* BeTiO3 (No. 70): r²SCAN ΔEf -3.05 eV/atom
* rock-salt EuSe (No. 225): GGA-PBE net spin moment 3.50 μB/atom; vs expt.: saturation moment per atom 3.35 μB (powder, saturation magnetization extrapolated to 0 K)
* LiF (Fm-3m): r²SCAN percentage of the positive CTE contribution offset by negative-Grüneisen modes at 300 K (r2SCAN) 0.0 %
* LaRhI (No. 164): vdW-DF-cx calculated bandgap energy 0.00 eV